With DFT (r2SCAN), we obtain for O4TaY [Cmc2_1, #36] a calculated Eg (direct) of 4.303 eV. In the lab, O4TaY (C2/c) shows a band gap of 5.0 eV (transmittance). Calculations on Br3In2Na [C2/c, #15] (C2 order with 56% unlike pairs) with DFT (PBEsol) (remark: doubtful: it relaxed to a cell whose proportions differ from the given one's by over 8%) yield a longitudinal sound speed in the polycrystalline material of 2.423 km s⁻¹, a transverse sound velocity vt of the polycrystalline aggregate of 1.208 km s⁻¹ and an elastic-constant Debye temperature TD of 127.7 K. With DFT (PBEsol), we obtain for CsFeF6 [R-3m] a heat of formation of -2.17 eV atom⁻¹. With r2SCAN+D3(BJ), we obtain for C3H12TlN [R3m, #160] (at 3 GPa) (remark: doubtful) a hole conductivity effective mass (directional harmonic mean) of 0.984 mₑ. With WC, we obtain for As2BaIn4 [C2/m, #12] a N(E) within ~0.2 eV of EF of 0.414 states/eV per atom. Calculations on SrCaO2 [P-3m1] (P-3m1 order with 12% unlike pairs) with hybrid DFT (HSE06) yield a crystallographic density Dx of 4.335 g/cm3, an average nearest-neighbor distance of 2.481 Å, a lattice constant a of 3.427 Å and a cell length c of 24.05 Å. With optB86b-vdW, we obtain for Ti6Mn5Al [Immm] a N(E) within ~0.4 eV of EF of 1.021 states/eV per atom. Calculations on Sb4Ta3 [I4/mmm, #139] with MS2 yield a N(E) within ~0.2 eV of EF of 0.438 states/eV per atom. Calculations on BaBi2Si [Cmcm, #63] with DFT (r2SCAN) (remark: doubtful) yield a N(E) within ~0.2 eV of EF of 0.357 states/eV per atom. With PET-OMat-S (machine-learned potential), we obtain for Ta2Ir5Fe [Amm2] a cell volume per atom of 14.7 Å3/atom. With AM05+U+SOC, we obtain for CaSc2FeS6 [R-3] a N(E) within ~0.2 eV of EF of 0.657 states/eV per atom, a max. atomic spin moment ms of 3.875 μ_B and a maximum absolute local orbital moment of 0.038 μ_B. Calculations on CaSr4Zn [P4/mmm, #123] with r2SCAN-L yield a heat of formation of -0.05 eV atom⁻¹.